DFT results

Zr2Mn12GaSn11(10-12) surface (space group #187); DFT (r2SCAN); surface energy 1.00 J/m2
Ti4Ni2As3 (space group Amm2); DFT (r2SCAN); volume 14.4 Å³/atom
Sc3P2 (space group #62); DFT (r2SCAN); density 3.44 g/cm³; energy above competing phases 19 meV/atom; cohesive energy 5.18 eV/atom; states at Fermi level 0.70 per eV per atom
GdCrB4(110) surface (space group #55); r²SCAN+rVV10; work function 3.53 eV
Pd8In (space group #139); DFT (r2SCAN); bulk modulus 176 GPa
6H-perovskite Ba3ErMn2O9; DFT (r2SCAN); volume 13.7 Å³/atom [measured: Ba3ErMn2O9 (Cmc21): volume = 14.12 Å³/atom (diffraction)]
CaMnC (space group #129), transition: Néel; r²SCAN linear response; Curie-Weiss temperature by linear response 955 K
HgZnSe2 (space group #160); AFQMC on cohesion (with the RPA's size correction); cohesive energy by AFQMC 2.33 eV per atom; share of the cohesive energy that comes from correlation 49.2 %
Ra3Bi2O6 (space group I4/mmm); DFT (r2SCAN); shear modulus 31 GPa; Young's modulus 82 GPa
CuIn3Sb2Te2 (space group #115); DFT (r2SCAN); shear modulus 22 GPa; Young's modulus 56 GPa
SrPdSn3 (space group #107); DFT (PBEsol); formation energy -0.61 eV/atom
Ti3Os (space group #225); DFT (r2SCAN); volume 15.7 Å³/atom
MgRh6Ge3P (space group #187); DFT (r2SCAN); density 9.14 g/cm³; energy above competing phases 29 meV/atom; cohesive energy 5.11 eV/atom; states at Fermi level 0.38 per eV per atom
TiSn2O4 (space group Pbam), no spin; r²SCAN+rVV10; density 5.50 g/cm³; cohesive energy 5.58 eV/atom
chalcopyrite lithium gallium telluride; G₀W₀@HSE06; least direct gap by G0W0 from HSE06 3.11 eV; excess of the least direct gap over the band gap by G0W0 from HSE06 0.00 eV [measured: band gap = 2.31 eV (chalcopyrite)]
Sr2CuF6 (space group #64), start: HSE06; G₀W₀@HSE06; band gap by G0W0 from HSE06 6.68 eV; least direct gap within one spin by G0W0 from HSE06 6.68 eV; splitting of the conduction edge between the spins by G0W0 from HSE06 1.55 eV; splitting of the valence edge between the spins by G0W0 from HSE06 0.44 eV
CuCdGaS3 (space group #8); HSE06+D3; calculated least direct gap 1.55 eV; calculated band gap with spin-orbit coupling 1.55 eV; density 4.70 g/cm³; energy above competing phases 28 meV/atom
TiVO3 (space group R-3), (01-12) surface; DFT (r2SCAN); surface energy 1.39 J/m2
Mg2ZnN2 (space group #139); diffusion Monte Carlo on cohesion (with LDA's fixed nodes, against r²SCAN); correction by diffusion Monte Carlo to the cohesive energy -0.21 eV per atom
ScV2O4 (space group #141); DFT (r2SCAN); magnetic moment 0.00 μB/atom
RuSi4P4 (space group #1); AFQMC on the volume (with the RPA's size correction); bulk modulus by AFQMC 131.9 GPa; volume by AFQMC 16.66 Å³ per atom; correction by AFQMC to the volume -1.0 %
Mg4SiS6 (space group Cc); DFT (r2SCAN); density 2.22 g/cm³; energy above competing phases 44 meV/atom; cohesive energy 4.07 eV/atom
α-silver gallium oxide; a learned potential, Reuss's bound at 300 K, on a structure that the potential relaxed and DFT didn't; Reuss bulk modulus at 300 K by a learned potential 153.7 GPa [measured: bulk modulus = 172 GPa (delafossite, powder, high-pressure X-ray diffraction)]
fresnoite-type Cs2V3O8; DFT (r2SCAN); density 3.76 g/cm³; energy above competing phases -8 meV/atom; cohesive energy 5.53 eV/atom
TlSe-type thallium indium diselenide; r²SCAN+rVV10; density 7.09 g/cm³; energy above competing phases -51 meV/atom; cohesive energy 3.25 eV/atom [measured: density = 7.18 g/cm³ (tetragonal, single crystal, 293 K)]
Li4Ni3Sn3Sb2O16 (space group #8); r²SCAN+U; volume 11.0 Å³/atom
Sm4AlS2(130) surface (space group #63); r²SCAN+rVV10; surface energy 1.02 J/m2
monoclinic gallium(III) sulfide (space group #9); derived from G₀W₀@HSE06; widening of HSE06's gap by G0W0 0.65 eV
K2Ca3I8 (space group C2/m); hybrid DFT (HSE06); calculated least direct gap 5.11 eV
Cu3BS4 (space group I-42m); the RPA on formation and cohesion (on r²SCAN's orbitals); cohesive energy by the RPA 3.65 eV per atom; formation energy by the RPA -0.362 eV per atom
CuInSeS (space group I212121); hybrid DFT (HSE06); calculated least direct gap 1.06 eV; density 5.19 g/cm³; energy above competing phases 6 meV/atom [measured: CuInSeS (alloy, I-42d): band gap = 1.2 eV]
trigonal GST; r²SCAN+rVV10; density 6.27 g/cm³; energy above competing phases 29 meV/atom; cohesive energy 2.99 eV/atom; states at Fermi level 0.06 per eV per atom [measured: density = 6.441 g/cm³ (trigonal, X-ray density)]